DFT results

PBE+D3(BJ) run on B₂NP (P6̄m2), at 2 GPa finished: calculated Eg^dir = 0.411 eV
DFT (PBE) run on Cu2SiO4 (I41/amd) finished: density of states N(E) averaged over approximately EF ± 0.4 eV = 0.192 states/eV per atom, degree of spin polarisation around EF = -5.51 %, largest single-site spin moment (m_max) = 0.588 μB
DFT (r2SCAN) run on ordered PbHf₀.₅Ti₀.₅O₃ (I4mm), at 5 GPa finished: reciprocal of the direction-averaged inverse hole effective mass = 0.508 mₑ
MACE-MPA-0 (machine-learned potential) run on ordered Al₀.₆₂₅In₀.₁₂₅Ga₀.₂₅Sb₀.₂₅As₀.₇₅ (Pm) finished: mean atomic volume = 25.6 Å³ per atom
SevenNet-0 (machine-learned potential) run on CuNiF₄ (Cmmm) finished: mean atomic volume = 11.6 Å³ per atom
DFT (PBE) run on AlIn2GaO6 (R3) (remark: doubtful) finished: reciprocal of the direction-averaged inverse hole effective mass = 1.991 mₑ
DFT (PBE) run on Ca₄PBiO (I4mm), on the lattice of Ca4AsBiO finished: lowest zone-centre optic mode frequency (negative when imaginary) = 74.74 cm-1
DFT (r2SCAN) run on BiFeO₃ (Pm3̄m) finished: net magnetization = 0.81 μB/atom [experiment: BiFeO3 (perovskite): saturation moment per atom 0.01 μB (in a saturating field, 5 K, weak ferromagnetism of canted antiferromagnet, epitaxial film, SQUID magnetometry)]
PET-OMat-S (machine-learned potential) run on LiNiSSe (P3m1) finished: E_form = -0.61 eV per atom
DFT (PBE) run on ordered In₀.₅Ga₀.₅S, ultrathin sheet, -0.5% uniaxial strain along a shortest lattice vector (remark: doubtful) finished: reciprocal of the direction-averaged inverse hole effective mass = 3.300 mₑ
DFT (r2SCAN) run on LiTlCr₄O₉ (C2/m) finished: largest single-site spin moment (m_max) = 2.690 μB
DFT (PBEsol) run on zinc-blende Si₀.₅Ge₀.₅ finished: longitudinal wave velocity of the polycrystalline aggregate = 6.327 km/s, S-wave velocity of the polycrystalline material = 3.815 km/s, Debye temperature (elastic) = 453.6 K
DFT (PBE) run on PbTiO₃ (Pm3̄m), on the lattice of PbZrO3 finished: Poisson's ratio (Voigt–Reuss–Hill average) = 0.233, longitudinal wave velocity of the polycrystalline aggregate = 4.563 km/s, S-wave velocity of the polycrystalline material = 2.692 km/s, Debye temperature (elastic) = 362.6 K [experiment: unstrained PbTiO3 (phase not stated): Poisson's ratio 0.2 (approximate, ceramic with PbTiO3 main phase); unstrained PbTiO3 (P4mm): Debye temperature 337 K (polycrystal, calorimetric, specific heat)]
mBJ run on SnGa₂O₄ (Ama2) finished: calculated band gap Eg = 4.04 eV
SevenNet-0 (machine-learned potential) run on HfVW (Imma) finished: mean atomic volume = 17.4 Å³ per atom
DFT (PBE) run on Cs₂RbTaSe₈ (I4̄2m) (remark: doubtful: it includes the strain energy of another functional's geometry) finished: E_form = -0.69 eV per atom
DFT-LDA run on AlLuO₃ (P3m1) finished: calculated band gap Eg = 2.65 eV
PBE0 run on cubic InN, at 4.5 GPa finished: calculated Eg^dir = 1.145 eV [experiment: InN (zincblende, F-43m) at ambient pressure: band gap 0.61 eV (direct)]
PET-OMat-S (machine-learned potential) run on GaS, ultrathin sheet (remark: without LO-TO splitting) finished: highest-frequency Γ mode without LO–TO splitting = 346 cm-1
DFT (PBEsol) run on Mg3P2 (P-3m1) finished: total (electronic + ionic) dielectric constant = 21.0
RPBE run on alpha-Si₃N₄, +1% biaxial strain in the (0001) plane finished: reciprocal of the direction-averaged inverse hole effective mass = 1.369 mₑ
DFT (r2SCAN) run on ordered MoS₀.₅Se₁.₅ (P3m1), +1.2% uniaxial strain along [0001] finished: reciprocal of the direction-averaged inverse hole effective mass = 1.175 mₑ
DFT (PBEsol) run on perovskite KMgF₃ (remark: without LO-TO splitting) finished: highest-frequency Γ mode without LO–TO splitting = 469 cm-1 [experiment: highest zone-centre phonon 498 cm⁻¹ (cubic perovskite, highest of three infrared-active f1u modes, infrared absorption)]
DFT (r2SCAN) run on RbK2Mn2F7 (I4/mmm), +0.5% biaxial strain in the (001) plane (remark: not the ground state; without LO-TO splitting) finished: highest-frequency Γ mode without LO–TO splitting = 410 cm-1
DFT (r2SCAN) run on LiCaGa (P-6m2), on the lattice of LiCaSn finished: mean NN distance = 2.961 Å, avg. NN distance at the Ga site (3 neighbors) = 2.815 Å
DFT (PBE) run on Bi₂Te₂Se, ultrathin sheet finished: calculated Eg^dir = 1.228 eV
SevenNet-0 (machine-learned potential) run on BaTiCO (P3m1) (remark: doubtful: it relaxed to a cell whose proportions differ from the given one's by over 8%) finished: polycrystalline shear modulus in the Voigt-Reuss-Hill approximation = 24.65 GPa, polycrystalline Young's modulus (Hill) = 67.48 GPa, elastic stiffness constant C11 = 93.05 GPa, elastic stiffness constant C12 = 64.38 GPa, elastic stiffness constant C13 = 72.54 GPa, elastic stiffness constant C33 = 230.3 GPa
SevenNet-l3i5+D3(BJ) (machine-learned potential) run on zinc-blende HfC (F-43m), +1.2% uniaxial strain along [111] finished: energy relative to the unstrained structure = 1.048 meV/atom, σ_uniaxial (tensile > 0) = 1.796 GPa
PW91 run on ordered Sc₀.₅Ga₀.₅N (R3̄m) finished: calculated band gap Eg = 0.86 eV
SevenNet-l3i5 (machine-learned potential) run on Mg₄ScNbO₈ (I4̄) (remark: without LO-TO splitting) finished: highest-frequency Γ mode without LO–TO splitting = 814 cm-1
DFT (PBE) run on ordered Sn₀.₅Ge₀.₂Si₀.₃ (R3m), -1.5% uniaxial strain along [0001] finished: energy relative to the unstrained structure = 1.667 meV/atom, σ_uniaxial (tensile > 0) = -1.268 GPa
DFT (PBEsol) run on W5Ge4Si6 (Cm), -1% biaxial strain in the (001) plane finished: unit-cell parameter a = 12.45 Å, b-axis length = 3.213 Å, unit-cell parameter c = 10.31 Å, ρ = 11.10 g/cm3, mean NN distance = 2.597 Å, minimum first-shell distance around Ge = 2.594 Å